We ran RPBE on TaVH3 [Cmme] (compare: mixture) and found that its V0 (RPBE) is 8.19 Å^3/atom, its RPBE formation energy is -0.048 eV per atom and its highest RPBE on-site magnetic moment is 0.00 Bohr magnetons. When Co3B [Pnma] (compare: mixture) is calculated with RPBE, the V0 (RPBE) is 9.60 Å^3/atom, the RPBE formation energy is -0.166 eV per atom and the highest RPBE on-site magnetic moment is 1.30 Bohr magnetons. When it is measured, the volume is 9.54 Å³/atom (diffraction). We ran RPBE on K2Se5 [Cmcm] (compare: mixture) and found that its V0 (RPBE) is 33.22 Å^3/atom and its RPBE formation energy is -0.530 eV per atom.